DFT results

brookite TiO2 (Pbca), +1.5% uniaxial strain along [100] by B3PW91 -> theoretical VBM–CBM gap 4.02 eV [observed: unstrained TiO2 (brookite, Pbca): band gap = 3.0 eV]
ordered Cs0.5Rb0.5CaSb (#99) by r2SCAN+D3(BJ) -> theoretical VBM–CBM gap 2.01 eV
Ti4AlN3 MAX phase by BLYP -> theoretical VBM–CBM gap 0.00 eV [observed: band gap = 0 eV (a metal, no gap)]
CoCuAl4O8 (F-43m) by HSE -> theoretical VBM–CBM gap 0.00 eV
elemental nitrogen (#71), at 3 GPa by HSE06+D3 -> theoretical VBM–CBM gap 8.82 eV [observed: N2 (Pa-3): optical gap = 8.5 eV (film, 6 K, VUV absorption)]
ReSn3S2Se6 (P3m1) by r2SCAN+rVV10 -> theoretical VBM–CBM gap 0.00 eV
β-diarsenic tritelluride (#166), +0.75% biaxial strain in the (0001) plane by HSE12 -> theoretical VBM–CBM gap 0.47 eV [observed: unstrained As2Te3 (C2/m): band gap = 1.0 eV (298 K)]
BaBiN3 (Pm-3m) by HSE -> theoretical VBM–CBM gap 0.00 eV